{"compound": "L11 PtAg", "space_group": "R-3m", "system": "Li substituting for Ag, 25% Li", "method": "LAK", "electronic DOS in a window of about ±0.4 eV centered on the Fermi energy [states/eV per atom]": 0.369}
{"compound": "GeSb2STe3", "space_group": "R3m", "system": "sheet, 1 layer", "method": "rev-vdW-DF2", "average electron effective mass [m_0]": 0.11}
{"compound": "FePtNi6", "space_group": "P4/mmm", "system": "neutral Pt-on-Ni antisite (next to 4 Fe and 8 Ni), 32-atom cell", "method": "DFT (PBEsol)", "mean outward displacement of first-shell atoms from the defect site [Å]": 0.052, "maximum host-atom displacement [Å]": 0.055}
{"compound": "TiS2", "system": "sheet", "method": "GFN1-xTB (tight binding)", "calculated max. energy gap near EF [eV]": 0.495, "calculated energy gap between occupied and unoccupied states [eV]": 0.495}
{"compound": "T′-phase CuLa2O4(100)", "system": "4.0 Å thick film", "method": "DFT (PBEsol)", "mean nearest-neighbour distance [Å]": 2.097, "vertical distance between the film's topmost and bottommost nuclei [Å]": 2.015, "minimum nearest-neighbour distance [Å]": 1.865}
{"compound": "CuTiSb(11-20)", "space_group": "P63/mmc, #194", "system": "9.0 Å thick film", "method": "DFT (PBE)", "E_vac − EF [eV]": 4.19}
{"compound": "WSSe", "space_group": "P-6m2, #187", "system": "neutral S on the W site (next to 6 S), 24-atom supercell, referenced to the pure elements", "method": "PET-OMat-S (machine-learned potential)", "remark": "doubtful: it includes the strain energy of another functional's geometry", "defect formation enthalpy ΔHf [eV]": 5.49}
{"compound": "AuZnGe2(100)", "space_group": "Pmn21, #31", "system": "6.0 Å thick film", "method": "DFT (PBE)", "calculated bandgap [eV]": 0.00}
{"compound": "TaTiSi4", "space_group": "F222, #22", "method": "DFT (PBE)", "electronic DOS in a window of about ±0.2 eV centered on the Fermi energy [states/eV per atom]": 0.264}
{"compound": "wurtzite AlN(11-20)", "space_group": "P63mc, #186", "system": "9.4 Å thick film", "experiment": "AlN (P63mc): ionisation energy = 9.5 eV (air-exposed epitaxial film, unchanged after sputter and anneal, synchrotron ARUPS)", "method": "DFT (PBEsol)", "ionization energy [eV]": 5.89}
{"compound": "ZnCaRbCsBr6", "space_group": "F-43m, #216", "method": "SCAN", "mean atomic volume [Å3/atom]": 32.6}
{"compound": "LaMnSi2", "space_group": "Cmcm", "system": "Ba substituting for La, under -1% of biaxial strain in the (010) plane, 1 in 8", "method": "SevenNet-0 (machine-learned potential)", "ΔE_sub [eV]": 1.85}
{"compound": "ordered MoS0.5Se1.5", "space_group": "P3m1, #156", "system": "neutral interstitial S, 24-atom supercell, referenced to the pure elements", "method": "PET-OMat-S+D3(BJ) (machine-learned potential)", "defect formation enthalpy ΔHf [eV]": 2.48}
{"compound": "Zr2S2SeTe", "space_group": "P3m1, #156", "system": "neutral S on the Te site, 24-atom supercell, referenced to the pure elements", "method": "PBE+D3(BJ)", "defect formation enthalpy ΔHf [eV]": -1.19}
{"compound": "TiHfGe2Te8", "space_group": "Cm, #8", "system": "neutral vacant Ge site (next to 3 Te and 1 Ti), simulation box of 36 atoms", "method": "rVV10", "calculated energy gap between occupied and unoccupied states [eV]": 0.000}
{"compound": "YLa(11-20)", "space_group": "P-6m2, #187", "system": "7.1 Å thick film", "method": "DFT-LDA", "surface energy [J/m2]": 1.02}
{"compound": "GdSb", "space_group": "Fm-3m", "experiment": "volume = 30.04 Å³/atom (diffraction)", "method": "MACE-MPA-0 (machine-learned potential)", "mean atomic volume [Å3/atom]": 30.8}
{"compound": "SnZnSc2O6", "space_group": "R3, #146", "method": "DFT (PBEsol)", "unit-cell edge length a [Å]": 5.305, "length of lattice vector c [Å]": 14.25}
{"compound": "W3S5Te", "space_group": "Cm, #8", "system": "sheet, 1 layer thick", "method": "HSE06@PBE", "calculated lowest direct band-gap energy E_dir [eV]": 2.356}
{"compound": "Ga2Al2P3As", "space_group": "Amm2, #38", "method": "DFT (PBE)", "mean atomic volume [Å3/atom]": 21.7}
{"compound": "ordered Sr0.5Ca0.5(110)", "space_group": "P4/mmm, #123", "system": "11.5 Å thick film", "method": "DFT (PBEsol)", "calculated bandgap [eV]": 0.00}
{"compound": "beta-Y2Si2O7", "system": "In-for-Y substitution, 1 out of 8", "method": "DFT (PBE)", "ΔE_sub [eV]": 5.60}
{"compound": "TaNb2TiSi4", "space_group": "Pmm2, #25", "system": "neutral Si on the Ti site, 32-atom supercell, referenced to the pure elements", "method": "MACE-MPA-0 (machine-learned potential)", "remark": "doubtful: it relaxed to a cell whose proportions differ from the given one's by over 8%", "defect formation enthalpy ΔHf [eV]": 1.31}
{"compound": "CoTiSi", "space_group": "Pnma, #62", "method": "DFT (PBEsol)", "remark": "doubtful: it includes the strain energy of another functional's geometry", "formation energy [eV/atom]": -0.88}
{"compound": "rock-salt SrSe", "space_group": "Fm-3m", "system": "Cl substituting for Se, 1 in 16", "method": "r2SCAN meta-GGA", "ΔE_sub [eV]": 0.80}
{"compound": "alpha-Ta2C(10-10)", "space_group": "P-3m1, #164", "system": "13.4 Å thick film", "method": "SCAN", "E_vac − EF [eV]": 3.68}
{"compound": "rutile GeO2", "space_group": "P42/mnm", "system": "(100) surface, 13.3 Å film", "method": "DFT (PBEsol)", "electron affinity (EA) [eV]": 6.32}
{"compound": "PbCsBrCl2 perovskite", "space_group": "P4/mmm, #123", "experiment": "PbCsBrCl2 (alloy, Pnma): band gap = 2.88 eV", "method": "PBEsol0", "calculated bandgap [eV]": 2.72}
{"compound": "YSc2AlN4", "space_group": "R3m", "method": "DFT-LDA", "remark": "without LO-TO splitting", "highest Γ-point phonon frequency [cm^-1]": 676}
{"compound": "WGeSi(110)", "space_group": "I4mm, #107", "system": "6.9 Å thick film", "method": "DFT (PBEsol)", "electronic DOS in a window of about ±0.2 eV centered on the Fermi energy [states/eV per atom]": 0.624}
{"compound": "Li2AgP", "space_group": "P63/mmc", "system": "Cd substituting for Li, 6.25% Cd", "method": "r2SCAN meta-GGA", "unit-cell edge length a [Å]": 4.347, "length of lattice vector c [Å]": 7.681, "mean dopant–neighbour distance over the 11 closest atoms [Å]": 2.910, "change in average atomic volume [%]": 1.688}
{"compound": "NaCl-type BaSe(001)", "system": "16.7 Å thick film", "experiment": "BaSe (cubic, Fm-3m): electron affinity = 0.95 eV (298 K)", "method": "DFT (PBE)", "electron affinity (EA) [eV]": 2.34}